1. lanthanum manganese silicide LaMn2Si2 (I4/mmm): LAK (remark: doubtful) mean atomic volume 20 A^3/atom; vs experiment: volume 17.96 Å³/atom (diffraction)
2. wurtz-kesterite Cu2ZnSiS4: PET-MAD-S 1.6+D3(BJ) (machine-learned potential) mean atomic volume 18 A^3/atom; vs experiment: Cu2ZnSiS4 (Pmn21): volume 18.26 Å³/atom (296 K, diffraction)
3. AgPtSb (F-43m): LDA mean atomic volume 20 A^3/atom
4. scandium indium nitride Sc2InN3 (P-3m1), external pressure of 2 GPa: HSE06 mean atomic volume 12 A^3/atom
5. Mo-Ni-Al compound MoNiAl2 (Fm-3m): MACE-MPA-0 (machine-learned potential) mean atomic volume 13 A^3/atom
6. GaPOS3 (P1), [001] axis strained uniaxially by +1.2%: r2SCAN mean atomic volume 21 A^3/atom
7. HfMoS3Te (P3m1): r²SCAN+rVV10 mean atomic volume 22 A^3/atom
8. Ag-Cu compound AgCu5 (P4/mmm), external pressure of 20 GPa: HISS mean atomic volume 11 A^3/atom
9. cubic perovskite MgSnO3: HSE06 mean atomic volume 13 A^3/atom
10. tantalum germanide TaGe2 (P6222), external pressure of 10 GPa: MS-PBEl mean atomic volume 15 A^3/atom; vs experiment: TaGe2 (P6222) at ambient pressure: volume 15.79 Å³/atom (diffraction)
11. Sr-Pt-Ga compound SrPtGa3 (I4mm): r²SCAN+SOC mean atomic volume 20 A^3/atom
12. W4Ti3 (R3m): PBEsol mean atomic volume 16 A^3/atom
13. Pt-Au compound PtAu2 (I4/mmm): r2SCAN mean atomic volume 17 A^3/atom
14. SrCo2B2N (I4/mmm), external pressure of 5 GPa: mBEEF mean atomic volume 11 A^3/atom
15. Ti3Ag2NiGaAl2 (Amm2): PBEsol mean atomic volume 15 A^3/atom
16. Ir-Rh-Pt compound IrRh2Pt (I-4m2): HSEsol mean atomic volume 14 A^3/atom
17. CaBiS2Br (C2/m), +1% biaxial strain in the (010) plane: PBEsol mean atomic volume 27 A^3/atom
18. LaScAl2 (P4/mmm): r²SCAN+SOC mean atomic volume 23 A^3/atom
19. Sr-Cu-Al compound SrCu2Al3 (P6/mmm): r²SCAN+rVV10 mean atomic volume 18 A^3/atom
20. TeS2 (R-3m), +2.4% uniaxial strain along [11-20]: r²SCAN+D3(BJ) mean atomic volume 25 A^3/atom
21. Ba2CuO3 (Immm): r2SCAN mean atomic volume 17 A^3/atom
22. barium tin telluride BaSnTe2 (R-3m): HSEsol mean atomic volume 37 A^3/atom
23. ordered K0.5Li0.5NbO3 (R3): HISS mean atomic volume 12 A^3/atom
24. ordered Zn0.5Hg0.5S (Pmn21), -1.5% isotropic strain within the (001) plane: PBEsol mean atomic volume 23 A^3/atom